PBEsol predicts that Sn3Ge2SiN8 (space group Pm, #6) has a CBM effective mass of 0.20 mₑ.
PET-OMat-S+D3(BJ) (machine-learned potential) predicts that MgZn2O3 (space group P3m1) has a volume per atom of 12.1 Å^3/atom.
r²SCAN predicts that NbCu (space group R-3m, #166) has a volume per atom of 15.2 Å^3/atom.
HSE06 predicts that AuCl (space group P4_2/ncm, #138) has a calculated band gap of 2.71 eV.
Experimentally, unstrained Ge (4-layer polytype, P63/mmc) has a highest zone-centre phonon of 299 cm⁻¹ (powder, Raman). r²SCAN predicts that lonsdaleite Ge ((0001) biaxial strain, ε = +0.75%) (remark: without LO-TO splitting) has a top zone-centre optical mode of 297 cm-1.
PBE gives CsPbI3 (space group P4/mbm, #127) ((001) plane strained biaxially by +2%, remaining dimensions unchanged) a CBM effective mass of 0.20 mₑ.
PBE gives delafossite AgCoO2 (space group R-3m, #166) a softest optical mode frequency at q = 0 (negative if unstable) of -51.55 cm-1.
vdW-DF-C09 gives TiW2NbCo8 (space group P3m1) (remark: doubtful: it includes the strain energy of another functional's geometry) a formation energy per atom of -0.15 eV atom⁻¹.
r²SCAN predicts that MgCu2O4 (space group Fd-3m, #227) has a magnetic moment per atom of 0.57 μ_B/atom.
LDA predicts that LuTaO4 (space group P-4m2) has a formation energy per atom of -3.59 eV atom⁻¹.
PBE gives ordered In0.25Al0.75N (space group Pm, #6) ((001) biaxial strain, ε = +4.5%) an a-axis length of 5.469 Å, a b lattice parameter of 3.366 Å, a lattice parameter c of 5.477 Å, a mass per unit volume of 4.147 g/cc, a mean nearest-neighbor separation of 1.953 Å and a shortest center-to-vertex distance in the Al coordination polyhedron of 1.871 Å.
r²SCAN gives CdLaPd (space group P-62m, #189) (remark: doubtful: it includes the strain energy of another functional's geometry) a formation energy per atom of -0.72 eV atom⁻¹.
PBEsol predicts that Ag5NS4Cl2 (space group Amm2, #38) has a volume per atom of 19.0 Å^3/atom.
GFN1-xTB (tight binding) gives WTi2SnS8 (space group C2/m, #12) (uniaxial strain ε = +1% along [001]) a volume per atom of 18.7 Å^3/atom.
PBE gives ordered W0.6Mo0.4 (space group Fmmm, #69) ((001) plane strained biaxially by -3%, remaining dimensions unchanged) (remark: doubtful) a strain energy of 66.78 meV atom⁻¹.
MACE-MPA-0 (machine-learned potential) predicts that Mg2Sb3AsO12 (space group Cmm2) has a softest optical mode frequency at q = 0 (negative if unstable) of 107.2 cm-1.
Measurements on SbAs (R-3m) find a volume of 25.35 Å³/atom (diffraction). PBEsol gives SbAs (space group P2/m, #10) a volume per atom of 25.8 Å^3/atom.
PBE predicts that SiSn (space group F-43m) has a mass per unit volume of 4.382 g/cc, a mean nearest-neighbor separation of 2.624 Å, an a-axis length of 6.060 Å and a smallest separation between any tin atom and another atom of 2.624 Å.
PET-OMat-S (machine-learned potential) gives Li2PbHfSe4 (space group Pmm2, #25) (P = 3 GPa) a volume per atom of 22.3 Å^3/atom.
As measured, unstrained CdGa2S4 (I-4) has a volume of 22.37 Å³/atom (diffraction). PET-MAD-S 1.6 (machine-learned potential) predicts that defect chalcopyrite CdGa2S4 (space group I-4, #82) (uniaxial strain ε = -1.5% along [100]) has a volume per atom of 22.7 Å^3/atom.
r²SCAN gives CaF2 (space group Fm-3m, #225) (uniaxial strain ε = -1.5% along [110]) a softest optical mode frequency at q = 0 (negative if unstable) of 264.9 cm-1.
PBE predicts that WMoGeSi3 (space group Amm2, #38) has a maximum distance from W to its first-shell neighbors of 2.725 Å.
PBE predicts that Sc4YAl2N7 (space group R3m, #160) (remark: doubtful: the gap is so narrow that the bands may be crossed or inverted) has a calculated band gap of 0.14 eV.
PBE+U gives GdIr2P2 (space group P3_221, #154) a highest spin magnetic moment among all atomic sites of 6.920 μ_B.
In experiments on NbN (Fm-3m), the volume is 10.57 Å³/atom (diffraction). PBEsol gives NbN (space group P6_3mc, #186) a volume per atom of 12.9 Å^3/atom.
PBE+D2 gives YIn3Al2N6 (space group Cm) a direction-averaged hole mass m_h (harmonic mean) of 1.174 mₑ.
HSE06 predicts that a sheet of AuGaSeTe (remark: doubtful: this k-mesh is coarse for a metal) has an E_vac − E_F of 5.42 eV.
PBE gives YScAlN3 (space group Pmmm, #47) a volume per atom of 11.8 Å^3/atom.
PET-OMat-S (machine-learned potential) predicts that ordered Sn0.5Si2.5N4 (space group R-3m, #166) has a C44 of 192.4 GPa, a ν_H of 0.180, an estimated Vickers hardness (empirical correlation) of 30.99 GPa, a longitudinal wave velocity of the polycrystalline aggregate of 10.53 km/s, a polycrystalline transverse sound velocity of 6.573 km/s and a θ_D from the mean sound velocity of 1026 K.
PET-OMat-S (machine-learned potential) predicts that Sc2In2AlN5 (space group R3m, #160) has a formation energy per atom of -0.86 eV atom⁻¹.
PET-OMat-S (machine-learned potential) predicts that Au3Pd3Sn2 (space group Pm, #6) has a softest optical mode frequency at q = 0 (negative if unstable) of 25.63 cm-1.
MACE-MPA-0 (machine-learned potential) gives Ag2CoSn (space group Fm-3m) a softest optical mode frequency at q = 0 (negative if unstable) of 96.28 cm-1.